DFT results

HSE06 predicts that Sc2VPO8 in #13 (2:2 superlattice) has a formation energy of -3.09 eV per atom.

r2SCAN predicts that Mn2FeIr2CoGa2 in #115 has a largest spin moment on one atom of 3.477 μB.

r2SCAN predicts that ErPdAsP in #129 has a density of states within about 0.4 eV of the Fermi level of 0.857 states/eV per atom, a spin polarisation near the Fermi level of -25.51 % and a largest spin moment on one atom of 2.842 μB.

r2SCAN gives NbWFe2Co8 in #115 (2:2 superlattice) a density of states within about 0.4 eV of the Fermi level of 1.062 states/eV per atom, a spin polarisation near the Fermi level of -52.09 % and a largest spin moment on one atom of 2.880 μB.

HSE06 gives ordered LaNiSn0.5Si0.5N in #11 (2:2 superlattice) a computed band gap of 0.00 eV.

optPBE-vdW gives V5Cr in #65 a density of states within about 0.4 eV of the Fermi level of 1.403 states/eV per atom.

PBEsol gives CaCoAuSi2 in #119 a density of states within about 0.4 eV of the Fermi level of 0.571 states/eV per atom, a spin polarisation near the Fermi level of -13.36 % and a largest spin moment on one atom of 0.941 μB.

LDA predicts that CoNiSi2 in #25 (1:1 superlattice) has a magnetic moment of 0.00 μB per atom.

MACE-MPA-0 (machine-learned potential) predicts that rutile GeO2 has a formation energy of -1.78 eV per atom. In the lab, it shows a formation enthalpy of -580.1 kJ/mol (298.15 K).

rSCAN predicts that Ti3Ge in #223 (remark: doubtful: it includes the strain energy of another functional's geometry) has a formation energy of -0.44 eV per atom.

PBEsol predicts that ordered Co2Zr0.5Ti0.5Si2 in #123 (1:1 superlattice) has a volume of 12.8 Å³ per atom.

PBEsol gives CrFeCoRu in #119 (3:3 superlattice) (remark: doubtful) a formation energy of 0.07 eV per atom.